Calculated properties

- LaN$_{4}$Y$_{3}$ (No. 221): AM05 atomic volume 15 Å³ per atom
- antiperovskite BiCa$_{3}$N (No. 221): PBEsol atomic volume 23 Å³ per atom; vs measured: volume 23.36 Å³/atom (diffraction)
- AlIn$_{3}$S$_{6}$ (No. 146): PBEsol atomic volume 21 Å³ per atom
- AlGaLi$_{2}$O$_{4}$ (No. 20): PBEsol atomic volume 11 Å³ per atom
- orthorhombic NaTaO3 (Pnma): r2SCAN atomic volume 12 Å³ per atom; vs measured: volume 12.54 Å³/atom (diffraction)
- AlCo$_{2}$Nb (No. 123): PET-OMat-S (machine-learned potential) atomic volume 13 Å³ per atom
- NbO$_{2}$ (No. 12): r2SCAN atomic volume 14 Å³ per atom; vs measured: NbO2 (I41/a): volume 11.72 Å³/atom (diffraction)
- L12 Ni$_{3}$Pt: PBE atomic volume 12 Å³ per atom
- GaInN$_{2}$ (No. 122): PET-OMAD-S (machine-learned potential) atomic volume 13 Å³ per atom
- RhRu (No. 123): PET-OMAD-S (machine-learned potential) atomic volume 13 Å³ per atom
- alpha-CdO$_{4}$S (No. 31): PBEsol atomic volume 12 Å³ per atom; vs measured: volume 12.12 Å³/atom (diffraction)
- CoNiSi$_{2}$ (No. 4): PBE atomic volume 11 Å³ per atom